Simulation summary

Within PBE0, strontium aluminum oxide (SrAl₂O₄) (space group P2₁, No. 4) is found to have a calculated minimum direct energy gap of 6.77 eV. Measurements on it find a band gap of 6.5 eV.
Within AM05, wolframite InTaO₄ (space group P2/c, No. 13) is found to have a single-crystal elastic constant C33 of 293 GPa, a single-crystal elastic constant C44 of 75.0 GPa and a single-crystal elastic constant C66 of 69.0 GPa.
Within HSEsol, Cs2Sb (space group Pnma) is found to have a calculated band gap E_g of 0.78 eV.
cesium thulium zinc telluride (CsTmZnTe₃) (space group Cmcm, No. 63) was studied in HSE06, corrected for spin-orbit coupling (remark: 4f levels left out), where its calculated band gap E_g equals 1.91 eV.